Crystal, Symmetry, System, Theory, Remark, Result, experiment
orthorhombic Sc2YN3, Immm, "(010) surface plane, 7.0 Å film", GGA-PBEsol, -, ionization potential (IP) 3.40 eV, -
orthorhombic ZnSb, Pbca, -, GGA-PBE, -, average volume per atom 25.2 A^3/atom, volume 24.41 Å³/atom (diffraction)
monoclinic SnSiO4, P2_1, -, rigid-ion Morse (force field), doubtful: it relaxed to a cell whose proportions differ from the given one's by over 8%, polycrystalline shear modulus in the Voigt-Reuss-Hill approximation 30.21 GPa; Young's modulus E in the Hill approximation 62.79 GPa; Γ-point frequency of the computational cell's topmost phonon branch 1018 cm⁻¹; ν_VRH 0.039; polycrystalline longitudinal sound velocity 3.959 km s⁻¹; isotropic aggregate V_S 2.741 km s⁻¹, -
orthorhombic IrTiO4, Cmmm, "(100) surface plane, 6.4 Å film", r2SCAN+D3(BJ)-ATM, -, γ_surf 1.47 J m⁻², -
stishovite (silica), -, "(110) surface plane, 6.0 Å film", HSE06@PBE, -, CBM depth below vacuum 3.46 eV, SiO2 (phase not stated): electron affinity 0.9 eV
Mg3Sn, P63/mmc, "(0001) surface, 7.7 Å film", r²SCAN, doubtful, electronic DOS in a window of about ±0.2 eV centered on the Fermi energy 0.566 states/eV per atom, -
tetragonal ZnLaO2, P4/mmm, -, GGA-PBE, doubtful: the cell and its end members may not have kept one structure, mixing energy relative to ZnO and LaO in the F-43m structure -211.6 meV per atom, -
triclinic Si7C5Ge2, P1, "neutral germanium vacancy (site 1 of 2), 28-atom cell, from the pure elements", PET-OMat-S (machine-learned potential), -, ΔE_f 0.91 eV, -
In, Im-3m, "(110) surface, 13.2 Å film", GGA-PBE, doubtful: it includes the strain energy of another functional's geometry, γ_surf 0.32 J m⁻², In (I4/mmm): mean surface energy 0.63 J/m² (generally measured just below melting point)
tetragonal Al4CuIr, I422, "(100) surface plane, 9.1 Å film", MACE-MPA-0 (machine-learned potential), -, γ_surf 1.55 J m⁻², -
rhombohedral Ta2NbTi2C5, R3m, -, GGA-PBE, -, electronic DOS in a window of about ±0.4 eV centered on the Fermi energy 0.297 states/eV per atom, -
monoclinic Al3GaIn2As6, Cm, -, DFT-LDA, doubtful: it includes the strain energy of another functional's geometry, formation energy from the elements -0.34 eV/atom, -
monoclinic Bi2SbAsSe3Te3, Pm, -, r2SCAN+rVV10, doubtful: it includes the strain energy of another functional's geometry, mixing energy relative to Bi2Sb2Se3Te3 and Bi2As2Se3Te3 in the Pm structure -9.050 meV per atom, -
monoclinic Mg2ClBr3, P2/m, "two-dimensional (2D) nanosheet, 1 layer", PBE+D3, -, CBM depth below vacuum 2.34 eV, -
orthorhombic NbHf2N3, Immm, -, GGA-PBEsol, -, lattice constant a 3.151 angstrom; unit-cell parameter b 4.439 angstrom; c-axis lattice parameter 9.489 angstrom; crystallographic density D_x 12.31 g cm⁻³; ⟨d_NN⟩ 2.211 angstrom; min. internuclear distance 2.201 angstrom, -
mohite (dicopper tin trisulfide), -, "(010) surface plane, 11.4 Å film", DFT-LDA, doubtful: the gap is so narrow that the bands may be crossed or inverted, calculated minimum direct band gap 0.120 eV, -